Computed values

skutterudite CoSb₃, on the r2SCAN structure by DD-RSH-CAM (remark: without spin–orbit coupling, which may invert its bands) -> theoretical band gap Eg 0.61 eV [experiment: band gap 0.04 eV (skutterudite, single crystal, Shubnikov-de Haas)]
CoSb₂O₆ [P4₂/mnm, No. 136] by revPBE -> theoretical band gap Eg 0.00 eV [experiment: optical gap 1.82 eV (powder, UV-visible spectroscopy)]
Zn₃In₂S₆ [P3m1, No. 156] by r2SCANh -> theoretical band gap Eg 0.77 eV [experiment: optical gap 2.74 eV (extrapolated as for an indirect gap, at room temperature, by diffuse reflectance, on a powder)]
pseudo-hollandite TlCr₅Se₈ by DFT-r2SCAN -> theoretical band gap Eg 0.44 eV
perovskite TbScO₃, on the r2SCAN structure by DFT-HSE06 (remark: 4f levels left out) -> theoretical band gap Eg 6.34 eV [experiment: TbScO3 (Pnma): band gap 5.61 eV (film, ellipsometry)]
KY(TeO₃)₂ [Pnma, No. 62] by DFT-HSE06 -> theoretical band gap Eg 4.43 eV
Tb₄GaSbS₉ [Aea2, No. 41] by PBE0 (remark: 4f levels left out) -> theoretical band gap Eg 3.82 eV [experiment: band gap 2.44 eV (orthorhombic)]
BaYb2CuO5 [Pnma] by r2SCAN+U, corrected for spin-orbit coupling -> theoretical band gap Eg 0.63 eV
Rb₂CuCl₄ [Cmce, No. 64] by DFT-HSE06 -> theoretical band gap Eg 2.75 eV
GdPdBi [F4̄3m, No. 216] by r2SCANh -> theoretical band gap Eg 0.52 eV [experiment: band gap 0.08 eV (polycrystal, Arrhenius slope of high-temperature resistivity)]
gamma-WO₃, on the r2SCAN structure by HSE06 with spin-orbit coupling -> theoretical band gap Eg 2.85 eV [experiment: band gap 2.7 eV]
jeppeite (K2Ti6O13) [C2/m], on the r2SCAN structure by B3LYP -> theoretical band gap Eg 4.75 eV [experiment: band gap 3.5 eV (powder)]
Pb₃Bi(PO₄)₃ [Cc, No. 9] by vdW-DF3-opt2 -> theoretical band gap Eg 3.71 eV
ScSI [Pmmn] by r2SCAN0 -> theoretical band gap Eg 3.75 eV
Ba3Bi2TeO9 [P-3c1], on the r2SCAN structure by r2SCANh -> theoretical band gap Eg 3.18 eV
γ-CuBr [F-43m], on the r2SCAN structure by r2SCAN0 -> theoretical band gap Eg 3.17 eV [experiment: band gap 3.08 eV (γ, cubic, direct, at low temperature)]